With r2SCAN+D3(BJ), we obtain for InScN<sub>2</sub> (space group #31) (+1.6% strain applied along the [001] axis) an atomic volume of 15 A^3/atom.

With DFT-PBE, we obtain for LaBrCl<sub>2</sub> (space group #6) (-3% strain applied along the [100] axis) an atomic volume of 29 A^3/atom.

With DFT (LDA), we obtain for Ti<sub>3</sub>ZrSi<sub>3</sub>Ge (space group #6) an atomic volume of 15 A^3/atom.

With GFN1-xTB (tight binding), we obtain for WMoSe4 (space group P-6m2) (+1% biaxial strain in the (0001) plane) an atomic volume of 20 A^3/atom.

With MACE-MPA-0 (machine-learned potential), we obtain for ScOH (space group #70) an atomic volume of 11 A^3/atom.

With r2SCAN+rVV10, we obtain for In8SeSTe6 (space group No. 35) (at p = 3 GPa) an atomic volume of 28 A^3/atom.

Calculations on C54 titanium disilicide (space group #70) with DFT (LDA) yield an atomic volume of 14 A^3/atom. When it is measured, the volume is 14.14 Å³/atom (diffraction).

Calculations on LiPt<sub>2</sub>Fe (space group #123) with MACE-MPA-0 (machine-learned potential) (remark: not the ground state) yield an atomic volume of 14 A^3/atom.

Calculations on ZrGeSi<sub>2</sub>O<sub>8</sub> (space group #12) with DFT-PBEsol yield an atomic volume of 9 A^3/atom.

Calculations on InScY<sub>6</sub>N<sub>8</sub> (space group #12) (+1.2% strain applied along the [001] axis) with PET-MAD-S 1.6 (machine-learned potential) yield an atomic volume of 14 A^3/atom.

Calculations on zinc oxide (ZnO) with PW91 yield an atomic volume of 12 A^3/atom. Experiment gives it a volume of 11.90 Å³/atom (293 K, diffraction).

Calculations on PtTi<sub>2</sub>ZrSi<sub>4</sub> (space group #6) with DFT-PBE yield an atomic volume of 16 A^3/atom.

With EAM (force field), we obtain for hcp Ta (space group P63/mmc) (remark: doubtful: it relaxed to a cell whose proportions differ from the given one's by over 8%) an atomic volume of 18 A^3/atom. Measurements on Ta (P-421m) find a volume of 18.41 Å³/atom (diffraction).

Calculations on WTi (space group #65) with PET-MAD-S 1.6 (machine-learned potential) yield an atomic volume of 16 A^3/atom.

With rev-vdW-DF2, we obtain for silver arsenide (Ag<sub>3</sub>As) (space group #25) (biaxially strained by +1% in the (001) plane) an atomic volume of 18 A^3/atom.

Calculations on Ta2RuN3 (space group P3) with DFT-PBEsol yield an atomic volume of 11 A^3/atom.

Calculations on Co<sub>11</sub>Ho<sub>3</sub>C<sub>4</sub> (space group #191) with DFT-PBE yield an atomic volume of 11 A^3/atom.

Calculations on ZnTi<sub>3</sub> (space group #25) (biaxially strained by +0.75% in the (001) plane) with PET-OMat-S (machine-learned potential) yield an atomic volume of 17 A^3/atom.

With DFT (LDA), we obtain for cubic potassium antimonide an atomic volume of 35 A^3/atom. Experimentally, it has a volume of 38.29 Å³/atom (diffraction).

With optB88-vdW, we obtain for NiRu (space group #166) (biaxially strained by +1% in the (0001) plane) an atomic volume of 13 A^3/atom.

With DFT-PBEsol, we obtain for V<sub>2</sub>TaK<sub>3</sub>O<sub>9</sub> (space group #123) an atomic volume of 12 A^3/atom.

Calculations on Al<sub>2</sub>GaScLu<sub>4</sub>O<sub>12</sub> (space group #146) (+2.4% strain applied along the [1-100] axis) with r2SCAN+rVV10 yield an atomic volume of 11 A^3/atom.

Calculations on SnPdAgAu (space group #156) with SevenNet-l3i5 (machine-learned potential) yield an atomic volume of 22 A^3/atom.

With DFT-PBEsol, we obtain for Mo<sub>2</sub>HfSrP<sub>6</sub> (space group #28) (biaxially strained by +0.5% in the (001) plane) an atomic volume of 17 A^3/atom.